Simulation summary

According to PBEsol, monoclinic LaNb2O8Y (space group C2, monoclinic) has a volume of 12.8 Å3/atom.
At the PBE level, hexagonal GeO2 (space group P6_422, hexagonal) shows a volume of 16.8 Å3/atom. In the lab, GeO2 (P42/mnm) shows a volume of 9.21 Å³/atom (diffraction).
According to MACE-MPA-0+D3(BJ) (machine-learned potential), monoclinic S4Se2W3 (space group Cm, monoclinic) has a volume of 18.4 Å3/atom.
At the SevenNet-l3i5 (machine-learned potential) level, orthorhombic LaNiPt4 (space group Cmmm, orthorhombic) shows a volume of 18.2 Å3/atom.
According to EAM (force field), orthorhombic Cu2Ni (space group Immm, orthorhombic) has a volume of 11.7 Å3/atom.
At the Stillinger-Weber (force field) level, Cd2ZnS3 (space group C2) shows a volume of 23.1 Å3/atom.
At the PBEsol level, tetragonal KLaO6TiZr (space group I-4, tetragonal) shows a volume of 12.7 Å3/atom.
According to r2SCAN, rhombohedral ordered Ta0.5Nb0.5C (space group R-3m, rhombohedral) has a volume of 11.2 Å3/atom.